Simulation summary

crystal & symmetry & case & theory & atomic volume [Å3/atom] & measured \\
\hline
CuPdPtFe & F222 & - & r²SCAN+rVV10 & 13.4 & - \\
Si$_6$CGe$_5$ & C2 & - & GFN1-xTB (tight binding) & 20.5 & - \\
zirconium trisulfide (ZrS$_3$) & P2$_1$/m & uniaxial strain ε = -2% along [100] & HSE06+D3 & 20.8 & - \\
Ga$_2$B$_2$AsP$_3$ & Pm & - & HSE06 & 16.1 & - \\
HfSnS4 & P2/m & - & r²SCAN+D3(BJ) & 22.9 & - \\
Sc3Ir2Zn & P4/mmm & - & LDA & 16.3 & - \\
bismuth oxytelluride (Bi$_2$O$_2$Te) & I4/mmm & - & PBEsol & 19.9 & - \\
RbAsS2 & #9 & - & Hartree-Fock & 37.3 & - \\
β-tungsten monoboride & Cmcm & uniaxial strain ε = +1.2% along [010] & HSE06 & 10.3 & unstrained WB (I41/amd): volume = 10.27 Å³/atom (diffraction) \\
MoTa$_5$ & P$\bar{3}$m1 & - & SCAN+rVV10 & 17.1 & - \\
Ag$_3$Pt & Pm$\bar{3}$m & (111) in-plane biaxial strain of +1% & PBEsol & 16.3 & - \\
HfBi$_2$SrO$_6$ & R3 & under 9 GPa & HSE06 & 14.3 & - \\
Sc2ZrZnC & P4/mmm & - & PET-MAD-S 1.6 (machine-learned potential) & 17.9 & - \\
Ga3AlP2As2 & Pmm2 & at 0.5 GPa & HSE06 & 21.5 & - \\
D019 Ir$_3$W & P6$_3$/mmc & - & r²SCAN & 14.4 & volume = 14.35 Å³/atom (diffraction) \\
Ti3NbC2N2 & P4mm & - & r²SCAN & 10.1 & - \\
Mg$_2$SrP$_2$ & P$\bar{3}$m1 & - & PET-MAD-S 1.6 (machine-learned potential) & 23.2 & - \\
TiGeSi2O8 & Immm & +1.6% biaxial strain in the (001) plane & MACE-MPA-0 (machine-learned potential) & 9.3 & - \\
Sr4TeSe3 & R-3m & - & optB88-vdW & 32.5 & - \\
Mo$_4$N$_3$ & Cmmm & - & PBEsol & 10.7 & - \\
Sc5YO9 & P31m & - & r²SCAN0 & 11.3 & - \\
YNi2GeAs & Fmm2 & - & HSE06 & 15.8 & - \\
Si & Ia-3 & -0.5% biaxial strain in the (111) plane & LDA & 17.6 & unstrained Si (Ia-3): volume = 18.26 Å³/atom (diffraction) \\
TaTi$_6$SiC$_4$ & P$\bar{6}$m2 & - & PBEsol & 12.2 & - \\
CsCl-type CsI & Pm-3m & - & PET-OMAD-S (machine-learned potential) & 45.6 & volume = 47.62 Å³/atom (diffraction) \\
In$_2$ZnLa$_3$ & P4/mmm & - & LDA & 27.5 & - \\
Bi2Ir & #225 & - & optB88-vdW & 26.1 & - \\
GaAlCo$_4$Fe$_2$C$_2$ & I4/mmm & - & PBEsol & 10.0 & - \\
WSTe & R3m & under 1 GPa & PET-MAD-S 1.6+D3(BJ) (machine-learned potential) & 20.7 & - \\
Sc$_3$LaS$_4$ & Pm$\bar{3}$m & (001) in-plane biaxial strain of +1.5% & HSE12 & 20.3 & - \\
Sn5Ge4Si & I-4 & - & r²SCAN+SOC & 28.4 & - \\
BiAsO4 & I41/a & -0.5% biaxial strain in the (110) plane & PBEsol & 12.5 & unstrained BiAsO4 (I41/a): volume = 12.58 Å³/atom (diffraction) \\